Calculated properties

## EuRhH2 (P4/mmm, tetragonal)
r2SCAN meta-GGA results
modulus of elasticity in shear: 35 GPa
Young's modulus: 94 GPa

## Fe2GeS4 (I-42m, tetragonal)
r²SCANh results
maximum local moment m_max: 3.42 μB
saturation magnetisation μ_0M_s: 0.00 T
energy of the lowest non-ferromagnetic order relative to the ferromagnetic state: -63 meV per magnetic atom
measured: Fe2GeS4 (phase not stated): ordered moment = 3.6 μB (for Fe, 4.2 K, Fe II site)

## Mn4Co2GaGe (C2, monoclinic)
r2SCAN meta-GGA results
mass per unit volume: 7.55 g cm⁻³
cohesive energy (E_coh): 3.77 eV atom⁻¹
density of states at the Fermi energy: 0.42 per eV per atom

## Ca3SbN (Pm-3m)
r2SCAN meta-GGA results
calculated bandgap energy: 0.7 eV

## Be2(BO3)F (R32)
evGW0 from r²SCAN results
E_g^dir (evGW₀): 10.50 eV

## CsMo3Te6 (P-1)
r²SCAN+rVV10 results
total magnetic moment per atom: 0.0 μB/atom

## Cu2IO6 (C2/c)
r²SCAN+rVV10 results
cell volume per atom: 11 A^3/atom

## Zr2GeTe2 (R-3m, rhombohedral)
DFT (PBE) results
total magnetic moment per atom: 0.0 μB/atom

## Mn5AlTe8 (P3m1, trigonal)
HSE06 hybrid DFT results
calculated bandgap energy: 0.0 eV

## Au2Sc3F15 (Cmmm, orthorhombic)
r²SCAN+rVV10 results
cell volume per atom: 15 A^3/atom

## tetragonal WO3 (P4/ncc, tetragonal)
r²SCAN+rVV10 results
E_f: -2.3 eV atom⁻¹
measured: WO3 (P21/c): formation enthalpy = -2.184 eV/atom

## CoSnF4 (C2/c)
r²SCAN+U results
cell volume per atom: 13 A^3/atom

## FeSbO4 (P-42_1m, tetragonal)
r²SCAN+U results
maximum spin polarization of the current over all directions: 0.0 %
maximum altermagnetic spin splitting: 0.00 eV
avg. altermagnetic splitting ΔE_avg: 0.000 eV
stabilization energy of the best altermagnetic state over the best non-altermagnetic state: -1.0 meV per magnetic atom

## LaSb3F12 (R3m, rhombohedral)
r²SCAN+D3 results
mass per unit volume: 5.16 g cm⁻³
decomposition energy (negative if stable): 56 meV/atom

## NH4H2PBr2 (P2_1/m, monoclinic)
r²SCAN+D4 results
E_f: -0.4 eV atom⁻¹

## CaGa6N6 (P-3m1, trigonal)
r²SCANh results
calculated bandgap energy: 1.1 eV

## SrFe2O4 (P-31m, trigonal)
a learned potential, harmonic, on a structure that the potential relaxed and DFT didn't results
MLIP-predicted lowest ω_opt(Γ) (< 0 if imaginary): -79 cm⁻¹
highest Γ-point phonon frequency without LO-TO splitting (machine-learning potential): 849 cm⁻¹
lowest cell-doubling zone-boundary phonon frequency (MLIP, imaginary modes shown as negative): -74 cm⁻¹
MLIP minimum phonon frequency ω_min (negative if imaginary, otherwise 0): -79 cm⁻¹
highest phonon wavenumber calculated with a machine-learning force field: 867 cm⁻¹

## Rb2CuSbBr6 (I4/m, tetragonal)
HSEsol results
calculated minimum direct band gap: 2.48 eV
mass per unit volume: 4.51 g cm⁻³

## Cs2Cu3HfF12 (R-3m, rhombohedral)
r2SCAN meta-GGA results
remark: the magnetic order is undecided
total magnetic moment per atom: 0.1 μB/atom

## K2PtS2 (Immm, orthorhombic)
r2SCAN meta-GGA results
modulus of elasticity in shear: 22 GPa
Young's modulus: 55 GPa

## NaVF3 (R3c, rhombohedral)
r²SCAN+U results
cell volume per atom: 13 A^3/atom

## SrCr2UO6 (Pmn2_1, orthorhombic)
r2SCAN meta-GGA results
total magnetic moment per atom: 0.2 μB/atom

## KLu2AuO4 (P-3m1)
r2SCAN meta-GGA results
cell volume per atom: 15 A^3/atom

## In2AlAs3 (I-4m2, tetragonal)
r²SCAN+rVV10 results
mass per unit volume: 5.09 g cm⁻³
decomposition energy (negative if stable): 13 meV/atom
cohesive energy (E_coh): 3.47 eV atom⁻¹

## Li2PbSiS4 (I-42m, tetragonal)
HSE06 hybrid DFT results
total magnetic moment per atom: 0.0 μB/atom

## Cr2VO5 (C2/c, monoclinic)
r²SCAN+U results
mass per unit volume: 4.87 g cm⁻³

## AgAuF5 (P-1, triclinic)
r2SCAN meta-GGA results
cell volume per atom: 15 A^3/atom

## WMoOBr7 (P1, triclinic)
r²SCAN+rVV10 results
E_f: -0.9 eV atom⁻¹

## Au4Ti5N4 (R-3m, rhombohedral)
r2SCAN meta-GGA results
modulus of elasticity in shear: 74.1 GPa
Young's modulus: 198 GPa

## TaO2 (P2_1/c, monoclinic)
HSE06 hybrid DFT results
calculated bandgap energy: 0.7 eV
measured: TaO2 (P42/mnm): band gap = 0.3 eV (film, spectroscopic ellipsometry)

## Ra2NiPoO6 (Fm-3m, cubic)
r²SCAN+U results
E_f: -1.9 eV atom⁻¹

## Ru2FeGa (P4/mmm, tetragonal)
r2SCAN meta-GGA results
mass per unit volume: 10.34 g cm⁻³
cohesive energy (E_coh): 5.22 eV atom⁻¹
density of states at the Fermi energy: 0.772 per eV per atom